compound	space group	case	expt.	functional	remark	result
Ge1 Ni1 Si1 Ti1	Pmn2<sub>1</sub>, No. 31	-	-	MACE-MPA-0 (machine-learned potential)	-	lowest optical-branch frequency at the BZ center (negative for an imaginary mode) 79.20 cm⁻¹
MgCu2-type CaAl<sub>2</sub>	-	Pb substituting for Al (PbAl), 1 out of 16	-	r²SCAN	-	ΔE<sub>sub</sub> 0.22 eV
Ga4 S3 Se1	-	two-dimensional (2D) nanosheet	-	PBE+D4	doubtful	EA 3.89 eV
zinc-blende CdSe	F-43m	(110) surface, 10.8 Å film	CdSe (phase not stated): ionisation energy = 6.62 eV (single crystal, (110) face, 1x1 surface)	GGA-PBEsol	-	ionization potential (IP) 5.67 eV
Ge2 Sb1 Sc1 Te5	P3m1, No. 156	neutral Sb vacancy (VSb), 36-atom supercell, referenced to the pure elements	-	rev-vdW-DF2	doubtful	energy of formation 1.25 eV
(11-20) Hg5 S3 Se2 surface	R3m, No. 160	slab thickness = 8.5 Å	-	GGA-PBEsol	-	surface energy γ 0.18 J/m2
Ge1 Si5 W3	Fmm2, No. 42	-	-	MACE-MPA-0 (machine-learned potential)	-	Voigt–Reuss–Hill shear modulus 188.6 GPa; polycrystalline Young's modulus (Hill) 464.2 GPa
Cd<sub>2</sub>SnS<sub>3</sub> (cadmium tin sulfide)	P-3m1, No. 164	neutral S vacancy (VS) (next to 3 Cd and 3 Sn), 24-atom supercell, referenced to the pure elements	-	MACE-MPA-0 (machine-learned potential)	-	energy of formation 1.47 eV
WMoO6	Amm2	sheet, 1 layer	-	DFT-LDA	doubtful	workfunction 8.84 eV
MgZrO3	R3c	(11-20) surface, 5.3 Å film	-	GGA-PBEsol	-	calculated band gap E<sub>g</sub> 4.26 eV
CdMnTe<sub>2</sub> (cadmium manganese telluride)	P-3m1, No. 164	-	-	GGA-PBE	-	DOS near E<sub>F</sub> (about ±0.2 eV) 0.307 states/eV per atom; mean carrier speed at the Fermi energy 3.630 10⁵ m/s; spin polarization P close to the Fermi level 12.21 %; largest single-site spin moment (m<sub>max</sub>) 4.207 μ_B
α-germanium monoselenide	Pnma, No. 62	two-dimensional (2D) nanosheet, thickness 1 layer	GeSe (orthorhombic (GeS-type, Pnma)): ionisation energy = 5.47 eV (photoemission)	r²SCAN	-	ionization potential (IP) 4.60 eV
ferroelectric LiNbO3	R3c	(11-20) surface, 7.7 Å film	-	GGA-PBEsol	-	ionization potential (IP) 7.20 eV
(11-20) AlB2-type lutetium disilicide surface	-	slab thickness = 4.1 Å	-	GGA-PBEsol	-	workfunction 4.55 eV
(11-20) WZ aluminum arsenide surface	-	slab thickness = 8.0 Å	bulk AlAs (F-43m): band gap = 2.2 eV (298 K)	GGA-PBE	-	calculated band gap E<sub>g</sub> 1.68 eV
(101) Bi1 La1 O1 Se2 surface	P4/nmm, No. 129	slab thickness = 7.9 Å	-	PBE+D3(BJ)	-	surface energy γ 0.80 J/m2
Mg4GeSiO8	P3m1	neutral Mg vacancy (site 1 of 2), 28-atom cell	-	GGA-PBE	-	net spin magnetization integrated over the cell 2 μ_B; largest single-site spin moment (m<sub>max</sub>) 0.222 μ_B
W3MoSe4Te2S2	Pm	-	-	GGA-PBEsol	doubtful: it includes the strain energy of another functional's geometry	excess enthalpy over a mechanical mixture of Pm W<sub>3</sub>MoSe<sub>4</sub>Te<sub>4</sub> and Pm W<sub>3</sub>MoSe<sub>4</sub>S<sub>4</sub> 16.12 meV per atom
HfZrSe6	Pm	sheet, 2 layers	-	PBE+D3(BJ)	-	mean nearest-neighbor separation 2.571 Å; vertical height h between the lowest and highest atoms 15.48 Å; average layer-to-layer distance 9.255 Å
Hf5AlN8	Pm	close pair	-	MACE-MPA-0 (machine-learned potential)	-	defect pairing energy (negative when pairing is favourable) 0.943 eV
Mg<sub>2</sub>ZnO<sub>3</sub> (magnesium zinc oxide)	P-3m1, No. 164	Sn substituting for Mg (SnMg), biaxial ε<sub>∥</sub> = +1.2% in (0001) ({111} in cubic indices), 1/8 substitution	-	PBE0@PBE	doubtful	calculated largest eigenvalue gap in the neighborhood of the Fermi level 2.488 eV
Al2 As1 P1	R3m, No. 160	-	-	GGA-PBE	-	cell length a 3.972 Å; cell length c 38.93 Å; ρ<sub>calc</sub> 2.995 g/cc; mean nearest-neighbor separation 2.414 Å; minimum atomic pair distance r<sub>min</sub> 2.385 Å
α-germanium monotelluride	R3m, No. 160	Sb substituting for Te (SbTe), 1 out of 16	-	r²SCAN	doubtful: it includes the strain energy of another functional's geometry	ΔE<sub>sub</sub> 0.73 eV
(001) Mo1 N2 O2 Ti1 surface	C2/m, No. 12	slab thickness = 18.9 Å	-	optB88-vdW	-	EA 5.20 eV
Co<sub>3</sub>Ni<sub>3</sub>P<sub>4</sub> (cobalt nickel phosphide)	Pmm2, No. 25	neutral Ni vacancy (VNi) (11-fold site), periodic cell with 30 atoms	-	GGA-PBE	-	mean outward NN displacement Δr around the defect -0.016 Å; largest displacement of a host atom 0.056 Å
Br1 Cd1 Cl3 Mn1	-	two-dimensional (2D) nanosheet	-	WC	doubtful: it includes the strain energy of another functional's geometry	E<sub>mix</sub> (reference: CdMnCl<sub>4</sub> and CdMnBr<sub>4</sub> sheets of the same type) 1.912 meV per atom
(10-11) intermetallic PdNi<sub>4</sub> surface	R-3m, No. 166	slab thickness = 8.8 Å	-	GGA-PBEsol	-	surface energy γ 2.26 J/m2
strontium disilicide	R-3m, No. 166	-	SrSi2 (P4132): band gap = 0.04 eV (infrared optical conductivity)	GGA-PBEsol	-	calculated band gap E<sub>g</sub> 0.00 eV
copper	-	(0001) thin film, ca. 13 Å thick, outermost copper exchanged for palladium	-	GGA-PBE	-	DOS near E<sub>F</sub> (about ±0.2 eV) 0.415 states/eV per atom
(100) intermetallic TiAl<sub>4</sub> surface	C2/m, No. 12	slab thickness = 10.9 Å	-	GGA-PBEsol	doubtful: it includes the strain energy of another functional's geometry	surface energy γ 1.54 J/m2
α-Sn	Fd-3m	-	C11 = 69 GPa (gray tin, 300 K), C12 = 29.3 GPa (gray tin), C44 = 36.2 GPa (inelastic neutron scattering); Sn (I41/amd): shear modulus = 18 GPa (cast), Young's modulus = 49.9 GPa (cast)	r²SCAN	-	DOS near E<sub>F</sub> (about ±0.4 eV) 0.055 states/eV per atom; Voigt–Reuss–Hill shear modulus 25.15 GPa; polycrystalline Young's modulus (Hill) 63.13 GPa; elastic modulus C<sub>11</sub> 66.61 GPa; elastic modulus C<sub>12</sub> 31.16 GPa; elastic modulus C<sub>44</sub> 31.80 GPa
InTe	-	neutral Te vacancy in a sheet, 36-atom cell	-	r²SCAN+rVV10	-	ionization potential (IP) 5.48 eV